Formula; Space group; System; measured; Theory; Result
YSiHBrF3; P2/m; -; -; r2SCAN with independent particles and HSE06's gap, at 589 nm; "Δn at 589 nm (for hν < direct Eg) 0.292; refractive index n at 589 nm (below the direct band gap) 1.76"
NaCuAl2Te4; I-42m; -; -; DD-r2SCANH with spin-orbit coupling; bandgap difference (lowest direct − fundamental, DD-r2SCANH) 0.00 eV
β-MnO2; P42/mnm; -; -; r2SCAN+U, by a search for non-collinear orders; net moment μ_net with unconstrained spin directions 0.00 μB per formula unit
Sr3WO6; P21/c; -; -; DFT (r2SCAN); enthalpy of formation -2.99 eV/atom
bismuth nickel manganese oxide; C2/c; -; -; r2SCAN+U; "electron DOS mass 0.66 m₀; hole DOS mass 2.58 m₀; minimum CB to CB+1 separation ΔE_min around the CBM 0.55 eV; electron effective mass in the lightest direction 0.63 m₀; maximum directional electron effective mass 0.68 m₀; abs(Ec↑ − Ec↓) 1.20 eV"
NbGaSi; Cmcm; -; -; rev-vdW-DF2; atomic volume 15.5 Å^3/atom
BaZnGe3; I4mm; -; -; DFT (r2SCAN); "rigidity modulus 27 GPa; Young's modulus E 71 GPa"
CuBe3AlO5; R3m; -; -; r2SCAN+U; "mean linear CTE at 300 K (r2SCAN+U, full QHA) 5.3 10⁻⁶/K; degree of cancellation of the positive thermal expansivity contribution by negative-γ phonon modes at T = 300 K (Hubbard-corrected r2SCAN) 2 %; r2SCAN+U minimum linear CTE over all directions at 300 K 4.2 10⁻⁶/K; largest principal coefficient of thermal expansion α_max at 300 K from r2SCAN+U 5.7 10⁻⁶/K"
NaIn3S5; Pbam; -; -; hybrid DFT (HSE06); calculated VBM–CBM gap 2.21 eV
Pt2Ga(111) surface; Fm-3m; -; -; DFT (r2SCAN); vacuum work function 5.24 eV
Si12BC11; P3m1; -; -; DFT (r2SCAN); "rigidity modulus 157 GPa; Young's modulus E 380 GPa"
PdCu3Be4; I4/mmm; -; -; revTPSS; atomic volume 9.9 Å^3/atom
NiCr4Te4; P-43m; -; -; DFT (r2SCAN); enthalpy of formation -0.26 eV/atom
dibismuth tritelluride; Fddd; temperature: 600, bands: hse06, doping: 19; -; Boltzmann transport with scattering in proportion to the density of states (r2SCAN's bands fitted to HSE06's, with spin-orbit coupling); "Seebeck coefficient at 600 K and an electron concentration of 10¹⁹ cm⁻³ (scattering rate proportional to the DOS) -214 μV/K; Seebeck coefficient at 600 K and a hole concentration of 10¹⁹ cm⁻³ (scattering rate proportional to the DOS) -258 μV/K"
AgBTe2; I-42d; -; -; HSE06+D3; "high-frequency dielectric constant 9.32; frequency of the lowest Γ-point optical mode 28 cm^-1; highest phonon frequency at Γ with the non-analytical term correction 576 cm^-1"
CaNiCo2O6; Cmcm; -; -; DD-r2SCANH; bandgap difference (lowest direct − fundamental, DD-r2SCANH) 0.05 eV
NaLiBeF4; Cmcm; -; -; DFT (r2SCAN); enthalpy of formation -3.27 eV/atom
ScGe3; Cmcm; -; -; DFT (r2SCAN); "vF (rms) 7.96 10⁵ m/s; ωp (E ∥ a) 5.90 eV; plasma frequency along the b axis 3.44 eV; c-axis plasma frequency 6.16 eV"
MgInGaTe2Se2; R3m; -; -; hybrid DFT (HSE06); calculated minimum direct energy gap 1.88 eV
BeCl2; P-4m2; -; BeCl2 (Ibam): volume = 22.58 Å³/atom (diffraction); r2SCAN+rVV10; atomic volume 19.4 Å^3/atom
TiV10RuSi4; I-42m; -; -; DFT (r2SCAN); bulk elastic modulus 206 GPa
Sr8Au3Si12; Cmm2; -; -; DFT (r2SCAN); enthalpy of formation -0.62 eV/atom
In2SnBi2; C2/m; -; -; r2SCAN+rVV10; enthalpy of formation 0.09 eV/atom
CuMg2InTe4; I-42m; -; -; DD-r2SCANH with spin-orbit coupling; calculated VBM–CBM gap 1.79 eV